Measurements on Fe2O3 (R-3c) find a band gap of 2.0 eV (hematite (corundum type), literature experiment).
Q: What does r2SCAN+SOC give for rhombohedral diiron trioxide in R-3c (remark: doubtful: the result may owe much to the strain of another method's geometry)?
A: The calculated band gap is 0.00 eV.

Task: estimate the DFT-PBEsol result for hexagonal Ti4InSiC2 in P-6m2.
Answer: density of states within about 0.2 eV of the Fermi level 0.396 states/eV per atom, shear modulus (Hill average) 115.0 GPa, Young's modulus (Hill average) 276.9 GPa, elastic constant C11 309.6 GPa, elastic constant C12 77.83 GPa and elastic constant C13 82.49 GPa

Q: What does DFT-HSE06 give for monoclinic Cd3HgS3Se in Pm?
A: The lattice constant a is 6.870 Å, the lattice constant b is 4.218 Å, the lattice constant c is 7.305 Å, the density is 5.594 g/cm³, the mean distance to the nearest neighbour is 2.565 Å and the β of the conventional cell is 90.02 °.

Q: What does DFT (LDA) give for tetragonal ScHfP2 in P4/mmm?
A: The volume is 17.2 Å³ per atom.